Hf$_{8}$Al$_{2}$C$_{3}$N$_{3}$ (space group P-3m1) was studied in GGA-PBE, where its unit cell dimension a equals 3.252 Å, its cell length c equals 24.91 Å, its ρ$_{calc}$ equals 11.36 g cm⁻³ and its average nearest-neighbor distance equals 2.362 Å.
YSc$_{4}$GaN$_{6}$ (space group Cmmm) was studied in r²SCAN, where its unit cell dimension a equals 4.562 Å, its unit-cell parameter b equals 13.54 Å, its cell length c equals 4.558 Å, its ρ$_{calc}$ equals 4.985 g cm⁻³, its average nearest-neighbor distance equals 2.225 Å and its minimum first-shell distance around Ga equals 2.219 Å.
Within GGA-PBEsol, IrCo$_{2}$Cu$_{2}$Al$_{10}$ (space group P4mm) (biaxial ε$_{∥}$ = +3%, (001) plane) is found to have a unit cell dimension a of 4.299 Å, a cell length c of 13.19 Å, a ρ$_{calc}$ of 4.815 g cm⁻³, an average nearest-neighbor distance of 2.505 Å, a minimum first-shell distance around Cu of 2.518 Å and a largest Cu–ligand distance in the first coordination shell of 2.695 Å.
Within GGA-PBEsol, Th$_{2}$FeS$_{5}$ (space group C2/c) (FM state) is found to have a unit cell dimension a of 14.84 Å, a unit-cell parameter b of 6.144 Å, a cell length c of 7.193 Å, a ρ$_{calc}$ of 6.941 g cm⁻³, an average nearest-neighbor distance of 2.566 Å and an interaxial angle β in the conventional cell of 96.82 deg.
Na9Ga4 (space group Cmcm) (-4.5% biaxial strain in the (001) plane) was studied in r²SCAN, where its unit cell dimension a equals 5.100 Å, its unit-cell parameter b equals 8.837 Å, its cell length c equals 27.71 Å, its ρ$_{calc}$ equals 2.584 g cm⁻³, its average nearest-neighbor distance equals 2.889 Å and its minimum first-shell distance around Ga equals 2.406 Å.
Within GGA-PBEsol, tetragonal CsO2 (space group I4/mmm) is found to have a unit cell dimension a of 4.323 Å, a cell length c of 7.143 Å, a ρ$_{calc}$ of 4.102 g cm⁻³ and an average nearest-neighbor distance of 1.860 Å. As measured, CsO2 (I4/mmm) has a = 4.459, c = 7.332 Å (290 K, time-of-flight neutron powder diffraction) and a density of 3.77 g/cm³ (292 K, pycnometry in toluene).
YFe$_{3}$ (space group R-3m) (-0.75% strain applied along the [0001] axis) was studied in r²SCAN, where its unit cell dimension a equals 5.203 Å, its cell length c equals 24.18 Å, its ρ$_{calc}$ equals 6.762 g cm⁻³, its average nearest-neighbor distance equals 2.596 Å, its minimum first-shell distance around Y equals 3.002 Å and its largest Y–ligand distance in the first coordination shell equals 3.439 Å. As measured, unstrained YFe3 (PuNi3 type, R-3m) has a = 5.133, c = 24.6 Å.
Within GGA-PBEsol, LaY$_{3}$O$_{6}$ (space group R3) is found to have a unit cell dimension a of 5.858 Å, a cell length c of 15.02 Å, a ρ$_{calc}$ of 5.599 g cm⁻³, an average nearest-neighbor distance of 2.238 Å, a minimum first-shell distance around O of 2.218 Å and a largest O–ligand distance in the first coordination shell of 2.538 Å.
Within GGA-PBE, Pb$_{6}$S$_{3}$SeTe$_{2}$ (space group C2/m) (biaxial ε$_{∥}$ = +1%, (100) plane) is found to have a unit cell dimension a of 14.55 Å, a unit-cell parameter b of 4.446 Å, a cell length c of 12.59 Å, a ρ$_{calc}$ of 7.569 g cm⁻³, an average nearest-neighbor distance of 3.065 Å and a minimum first-shell distance around Se of 3.138 Å.
Within GGA-PBE, BaBPF10 (space group P-62m) (+1.5% biaxial strain in the (0001) plane) is found to have a unit cell dimension a of 10.76 Å, a cell length c of 6.122 Å, a ρ$_{calc}$ of 2.994 g cm⁻³, an average nearest-neighbor distance of 1.635 Å, a minimum first-shell distance around Ba of 2.686 Å and a largest Ba–ligand distance in the first coordination shell of 3.048 Å. Measurements on unstrained BaBPF10 (P-62m) find a = 10.225, c = 6.154 Å (single crystal, 200 K, single-crystal X-ray diffraction).
inverse spinel magnesium gallium oxide (space group Imma) was studied in r²SCAN, where its unit cell dimension a equals 5.815 Å, its unit-cell parameter b equals 5.898 Å, its cell length c equals 8.241 Å, its ρ$_{calc}$ equals 5.352 g cm⁻³, its average nearest-neighbor distance equals 1.907 Å and its minimum first-shell distance around Ga equals 1.855 Å. When MgGa2O4 (spinel, Fd-3m) is measured, the density is 5.317 g/cm³ (single crystal, X-ray density).
Within GGA-PBE, ordered Si$_{0.5}$Ge$_{0.5}$ (space group Pmma) (+2.4% strain applied along the [001] axis) is found to have a unit cell dimension a of 3.934 Å, a unit-cell parameter b of 3.939 Å, a cell length c of 5.731 Å, a ρ$_{calc}$ of 3.766 g cm⁻³, an average nearest-neighbor distance of 2.414 Å and a minimum first-shell distance around Ge of 2.434 Å.
Within GGA-PBE, WCrO$_{4}$ (space group Cmmm) (+1.5% strain applied along the [001] axis) is found to have a unit cell dimension a of 6.542 Å, a unit-cell parameter b of 6.769 Å, a cell length c of 2.923 Å, a ρ$_{calc}$ of 7.693 g cm⁻³, an average nearest-neighbor distance of 1.959 Å and a minimum first-shell distance around O of 1.928 Å.
Within GGA-PBE, TiSi2O6 (space group C2) (-2.4% uniaxial strain along [010]) is found to have a unit cell dimension a of 9.502 Å, a unit-cell parameter b of 4.937 Å, a cell length c of 5.759 Å, a ρ$_{calc}$ of 2.460 g cm⁻³, an average nearest-neighbor distance of 1.653 Å and a minimum first-shell distance around Si of 1.631 Å.
Within PBE+U, LiFe$_{11}$O$_{17}$ (space group Cm) is found to have a unit cell dimension a of 10.40 Å, a unit-cell parameter b of 5.995 Å, a cell length c of 12.62 Å and an interaxial angle β in the conventional cell of 106.0 deg.
Within GGA-PBEsol, ordered In$_{0.25}$Al$_{0.75}$As (space group Pm) (0.5 GPa) is found to have a unit cell dimension a of 6.687 Å, a unit-cell parameter b of 4.066 Å, a cell length c of 7.043 Å, a ρ$_{calc}$ of 4.296 g cm⁻³, an average nearest-neighbor distance of 2.468 Å and an average of the 4 shortest interatomic distances from the As site of 2.498 Å.
Mg2Ni (space group P6222) (at 20 GPa) was studied in GGA-PBE, where its unit cell dimension a equals 4.860 Å, its cell length c equals 12.35 Å, its ρ$_{calc}$ equals 4.231 g cm⁻³, its average nearest-neighbor distance equals 2.481 Å and its minimum distance from Ni to any other atom equals 2.430 Å. Experiment gives Mg2Ni (Mg2Ni type, P6222) at ambient pressure a density of 3.46 g/cm³.
NaNiZrF7 (space group Cmcm) was studied in PBE+U, where its unit cell dimension a equals 6.559 Å, its unit-cell parameter b equals 10.84 Å and its cell length c equals 7.979 Å.
InN (indium mononitride) (3 GPa) was studied in GGA-PBE, where its unit cell dimension a equals 3.553 Å, its cell length c equals 5.741 Å, its ρ$_{calc}$ equals 6.815 g cm⁻³ and its average nearest-neighbor distance equals 2.166 Å. Measurements on InN (wurtzite, P63mc) at ambient pressure find a = 3.548 Å (298 K) and a density of 6810 kg/m³ (300 K).
Within GGA-PBE, Ti6BSn2 (space group P-62m) is found to have a unit cell dimension a of 7.162 Å, a cell length c of 3.444 Å, a ρ$_{calc}$ of 5.812 g cm⁻³ and an average nearest-neighbor distance of 2.551 Å.
Within r²SCAN, gamma-platinum dibismuthide is found to have a unit cell dimension a of 6.629 Å, a cell length c of 6.342 Å, a ρ$_{calc}$ of 12.65 g cm⁻³, an average nearest-neighbor distance of 2.786 Å, a minimum first-shell distance around Bi of 2.742 Å and a largest Bi–ligand distance in the first coordination shell of 2.850 Å. Experimentally, it has a = 6.571, c = 6.159 Å (trigonal layered, single crystal). Experimentally, PtBi2 (pyrite, Pa-3) has a density of 13.526 g/cm³ (298 K).
Within r²SCAN, Ge$_{2}$Sc$_{2}$S$_{2}$Te$_{3}$ (space group Cm) (1.5 GPa) is found to have a unit cell dimension a of 12.66 Å, a unit-cell parameter b of 5.667 Å, a cell length c of 8.929 Å, a ρ$_{calc}$ of 4.943 g cm⁻³, an average nearest-neighbor distance of 2.627 Å and a minimum first-shell distance around Sc of 2.531 Å.
Within GGA-PBE, Sc3Co2Ge2Si (space group Cmcm) is found to have a unit cell dimension a of 4.027 Å, a unit-cell parameter b of 9.830 Å and a cell length c of 13.24 Å.
Within GGA-PBE, In2AlN3 (space group Cmc21) is found to have a unit cell dimension a of 10.30 Å, a unit-cell parameter b of 5.928 Å, a cell length c of 5.504 Å, a ρ$_{calc}$ of 5.903 g cm⁻³, an average nearest-neighbor distance of 2.000 Å and a minimum first-shell distance around In of 2.183 Å.
Within GGA-PBE, HfNbSi$_{2}$O$_{8}$ (space group P2) is found to have a unit cell dimension a of 5.266 Å, a unit-cell parameter b of 5.361 Å, a cell length c of 5.312 Å, a ρ$_{calc}$ of 5.688 g cm⁻³, an average nearest-neighbor distance of 1.837 Å and an interaxial angle β in the conventional cell of 117.5 deg.
Within GGA-PBEsol, LaNi$_{2}$Zn (space group P6$_{3}$/mmc) is found to have a unit cell dimension a of 5.194 Å, a cell length c of 16.16 Å, a ρ$_{calc}$ of 8.487 g cm⁻³ and an average nearest-neighbor distance of 2.602 Å.
AgZn$_{2}$InSe$_{4}$ (space group Pm) was studied in DFT-LDA, where its unit cell dimension a equals 6.764 Å, its unit-cell parameter b equals 4.047 Å, its cell length c equals 7.026 Å, its ρ$_{calc}$ equals 5.779 g cm⁻³, its average nearest-neighbor distance equals 2.444 Å and its interaxial angle β in the conventional cell equals 90.06 deg.
BaPbSn$_{2}$O$_{6}$ (space group Amm2) (biaxial ε$_{∥}$ = +3%, (001) plane) was studied in GGA-PBE, where its unit cell dimension a equals 8.571 Å, its unit-cell parameter b equals 6.062 Å, its cell length c equals 5.820 Å, its ρ$_{calc}$ equals 7.446 g cm⁻³, its average nearest-neighbor distance equals 2.210 Å and its minimum first-shell distance around Ba equals 2.908 Å.
4H-metallic silver (-0.75% strain applied along the [1-100] axis) was studied in GGA-PBEsol, where its unit cell dimension a equals 2.858 Å, its cell length c equals 9.350 Å, its ρ$_{calc}$ equals 10.78 g cm⁻³, its average nearest-neighbor distance equals 2.858 Å, its minimum first-shell distance around Ag equals 2.858 Å and its largest Ag–ligand distance in the first coordination shell equals 2.881 Å. In experiments on unstrained Ag (P63/mmc), a = 2.886, c = 10 Å (diffraction). In experiments on unstrained Ag (cubic close-packed, Fm-3m), the density is 10.5 g/cm³.
Within GGA-PBEsol, SiC$_{3}$ (space group R3m) (biaxial ε$_{∥}$ = +1.5%, (0001) plane) is found to have a unit cell dimension a of 2.863 Å, a cell length c of 13.99 Å, a ρ$_{calc}$ of 3.217 g cm⁻³, an average nearest-neighbor distance of 1.651 Å, a minimum first-shell distance around Si of 1.804 Å and a largest Si–ligand distance in the first coordination shell of 1.888 Å.
GdYbAl2O6 (space group P-3m1) was studied in GGA-PBEsol, where its unit cell dimension a equals 3.435 Å, its cell length c equals 11.38 Å, its ρ$_{calc}$ equals 6.857 g cm⁻³, its average nearest-neighbor distance equals 1.929 Å, its minimum first-shell distance around Al equals 1.804 Å and its largest Al–ligand distance in the first coordination shell equals 1.983 Å.
Within GGA-PBE, 19H-carborundum (biaxial ε$_{∥}$ = +1.2%, (0001) plane) is found to have a unit cell dimension a of 3.132 Å, a cell length c of 47.99 Å, a ρ$_{calc}$ of 3.104 g cm⁻³, an average nearest-neighbor distance of 1.903 Å, a minimum first-shell distance around Si of 1.900 Å and a largest Si–ligand distance in the first coordination shell of 1.914 Å. Experiment gives unstrained SiC (α, 19-layer, P3m1) a = 3.073, c = 47.75 Å. Experiment gives unstrained SiC (α, P63mc) a density of 3.2 g/cm³ (ceramic, sintered).